Calculated properties

## hexagonal GeNi (P6/mmm)
PET-OMat-S (machine-learned potential) results
average volume per atom: 14 Å3/atom
measured: GeNi (Pnma): volume = 13.40 Å³/atom (diffraction)

## orthorhombic Ir₂La₂Ni (Immm)
MACE-MPA-0 (machine-learned potential) results
average volume per atom: 21 Å3/atom

## trigonal FH₂K₃ (P3̄m1)
SevenNet-0 (machine-learned potential) results
average volume per atom: 22 Å3/atom

## monoclinic ordered ZnS₀.₄Se₀.₂Te₀.₄ (Cm)
Stillinger-Weber (force field) results
average volume per atom: 24 Å3/atom